DFT results

Ba3Mg2Cu2As4 in P-3m1 by DFT-HSE06 → a 4.427 Å, unit cell dimension c 16.89 Å, mass density 5.142 g/cm³, nearest-neighbor distance averaged over all atoms 2.821 Å
2H-YCuO2 in P63/mmc, +0.8% uniaxial strain along [0001] by DFT-r2SCAN → a 3.523 Å, unit cell dimension c 11.42 Å, mass density 4.990 g/cm³, nearest-neighbor distance averaged over all atoms 1.933 Å, shortest Cu–X distance (X in the first shell) 1.816 Å, longest Cu bond length in the first coordination shell 1.816 Å [experiment: unstrained YCuO2 (P63/mmc): a = 3.522, c = 11.42 Å (powder)]
AlBN2 in P-4m2, no. 115, (001)-plane biaxial strain: +2% by DFT-r2SCAN → a 2.853 Å, unit cell dimension c 8.095 Å, mass density 3.316 g/cm³, nearest-neighbor distance averaged over all atoms 1.730 Å, shortest N–X distance (X in the first shell) 1.662 Å, longest N bond length in the first coordination shell 1.845 Å
BaB2HfO6 in R-3, no. 148 by DFT-r2SCAN → a 5.163 Å, unit cell dimension c 16.91 Å, mass density 5.529 g/cm³, nearest-neighbor distance averaged over all atoms 1.584 Å